Cd3Hg3S4Se2 in P1, triclinic (superlattice period 2 + 2) was studied in HSE06, where its calculated band gap equals 0.85 eV.
Within r2SCAN, body-centered cubic Ti is found to have a density of 4.614 g/cm³, a mean distance to the nearest neighbour of 2.818 Å, a lattice constant a of 3.254 Å and a mean distance from Ti to its 8 nearest neighbours of 2.818 Å. Experiment gives it a density of 4.35 g/cm³ (β (bcc)) and a = 3.307 Å (beta, bcc (W type), above 900 C).
Within HSE03, Ba2Sr2Hg3Ga in Pmm2, orthorhombic (superlattice period 1 + 1) is found to have a density of states within about 0.4 eV of the Fermi level of 0.773 states/eV per atom.
Within PET-MAD-S 1.6+D3(BJ) (machine-learned potential), Cd4SSeTe2 in I-4, tetragonal is found to have a volume of 30.4 Å³ per atom.
CaRhO in P42/mmc was studied in TM, where its density of states within about 0.4 eV of the Fermi level equals 0.670 states/eV per atom.
B1 ZnS was studied in PBEsol, where its volume equals 15.8 Å³ per atom. Experiment gives ZnS (10-layer polytype, P63mc) a volume of 19.76 Å³/atom (diffraction).
Ga2VPO8 in P-4, tetragonal (superlattice period 1 + 1) was studied in HSE06, where its density equals 2.773 g/cm³, its mean distance to the nearest neighbour equals 1.644 Å, its lattice constant a equals 5.187 Å, its lattice constant c equals 7.776 Å, its mean distance from V to its 4 nearest neighbours equals 1.691 Å and its mean distance from P to its 4 nearest neighbours equals 1.528 Å.
Within LDA, AgPtB in P-3m1, trigonal (superlattice period 4 + 4) is found to have a calculated band gap of 0.00 eV.